Ni5AgCu4Sn2 (Cm) by DFT (PBEsol) -> density of electronic states g(E) within roughly 0.4 eV on either side of the Fermi level 0.538 states/eV per atom
ZnFeMnV (F-43m) by MS-PBEl (remark: doubtful) -> average volume per atom 12.2 A^3/atom
aluminum nitride (Fm-3m), under uniaxial strain of -3% in the [110] direction, other dimensions fixed by HSE06 hybrid DFT -> computed energy gap 5.88 eV; vs measured: unstrained AlN (phase not stated): band gap = 6.2 eV (298 K, second group's measurement, ±0.1 eV, optical absorption)
Sn4Co (Ccce) by v2-sregTM -> density of electronic states g(E) within roughly 0.2 eV on either side of the Fermi level 0.365 states/eV per atom
CaSrS2O8 (R-3) by r2SCAN meta-GGA -> m_e* 0.49 mₑ
InRu4Zr5 (P4/mmm) by DFT (PBEsol) -> average volume per atom 17.8 A^3/atom
Ga2CaSe2Te2 (Cccm), (001) biaxial strain, ε = +3.6% by AM05 -> m_e* 0.37 mₑ
Ni6CoFe (P4/mmm) by r2SCAN meta-GGA -> net magnetization 1.17 μ_B/atom
GaIn5Se8 (I-4) by MACE-MPA-0 (machine-learned potential) -> K_0 34 GPa
Cu2Cd4S5O (C2/m), at p = 2.5 GPa by HSE06 hybrid DFT -> density of electronic states g(E) within roughly 0.4 eV on either side of the Fermi level 0.116 states/eV per atom
W2Hf5 (R-3m) by PET-MAD-S 1.6 (machine-learned potential) -> lowest Γ-point phonon frequency excluding acoustic modes (imaginary reported as negative) 27.16 1/cm
MnKRbF6 (F-43m), up-up-down-down spin configuration by DFT (PBEsol) -> net magnetization 0.00 μ_B/atom
SnOs2Zr (Fm-3m) by DFT-LDA -> average volume per atom 16.5 A^3/atom
Al2Te5 (C2/m) by DFT (PBEsol) -> crystal density 5.468 g/cm³, average nearest-neighbor distance 2.766 Å, unit-cell parameter a 10.82 Å, b-axis lattice constant 7.854 Å, interaxial angle β in the conventional cell 107.7 °, Al-site bond length averaged over the 9 nearest neighbours 3.359 Å; vs measured: a = 13.593, b = 4.153, c = 9.839 Å (cell quoted from ICSD 78941, on the paper's own axes)
C8H6S2 (P2_1/c), uniaxial strain ε = -1.5% along [001] by SCC-DFTB+LJ (tight binding) -> computed E_g^dir 2.736 eV
ReUB3 (P6_3/mmc), (0001) biaxial strain, ε = +3.6% by HSE06 hybrid DFT -> density of electronic states g(E) within roughly 0.2 eV on either side of the Fermi level 0.250 states/eV per atom, E(ε) − E(0) 56.61 meV atom⁻¹, half-trace of the in-plane stress tensor (compression negative) 21.43 GPa
Ni3Pt4Cr (I4/mmm), uniaxial strain ε = -3.6% along [001] by HISS -> net magnetization 0.97 μ_B/atom
Ga2Zn4La (Cmmm), at p = 10 GPa by PET-OMat-S (machine-learned potential) -> average volume per atom 16.6 A^3/atom
MgSc2N (P63/mmc), -1.5% biaxial strain in the (0001) plane by MS1 -> density of electronic states g(E) within roughly 0.2 eV on either side of the Fermi level 0.897 states/eV per atom
Ga5H9 (I4mm) by GW (G0W0 from PBEsol) -> strong optical absorption onset E_onset at 10 μm⁻¹ 4.763 eV, reflectance R at λ = 589 nm 10.61 %, refractive index at 589 nm 1.966, k (589 nm) 0.000, refractive index at 193 nm 2.075, k (193 nm) 1.324
Cu3PdAg4 (C2/m) by SevenNet-0 (machine-learned potential) (remark: without LO-TO splitting) -> ω_max(Γ) 217 1/cm
lithium metagermanate (Imm2) by DFT (PBEsol) -> hole eff. mass (directional harmonic avg.) 2.156 mₑ
Ga8Te5Se3 (Pm), Pm order with 53% unlike pairs by r²SCAN+D3(BJ) -> ΔE relative to the Pm ordered structure (36% unlike pairs) -6.862 meV atom⁻¹
YIn2AlN4 (I4/mmm) by DFT (PBEsol) -> computed energy gap 0.29 eV
TiLi2Cl6 (P-31m), with the lattice vectors of Li2TiBr6 by r²SCAN+D3(BJ) -> computed energy gap 2.51 eV
AgCo (R-3m), (0001) biaxial strain, ε = +0.8% by HSE06 hybrid DFT (remark: doubtful: the cells may be in different spin or electronic states, so their differences needn't come from the stated change) -> net magnetization 0.97 μ_B/atom
CrMnMoO6 (P312) by r2SCAN meta-GGA (remark: not the ground state) -> density of electronic states g(E) within roughly 0.2 eV on either side of the Fermi level 0.213 states/eV per atom, spin polarisation near the Fermi level 99.97 %, maximum atom-resolved spin moment 3.370 μB
K2MnI6 (Fm-3m) by r2SCAN meta-GGA -> average volume per atom 39.3 A^3/atom
CdZnAg2La2 (P-3m1) by r2SCAN meta-GGA -> average volume per atom 24.5 A^3/atom
Pd2Ni2Si (Cmmm) by LAK -> density of electronic states g(E) within roughly 0.2 eV on either side of the Fermi level 0.634 states/eV per atom
RuMnV6 (P4/mmm) by SevenNet-0 (machine-learned potential) -> C11 190.6 GPa, C12 219.4 GPa, C13 191.9 GPa, C33 260.3 GPa, C44 -13.60 GPa
NiLa (P6_3/mmc) by DFT (PBEsol) -> average volume per atom 22.2 A^3/atom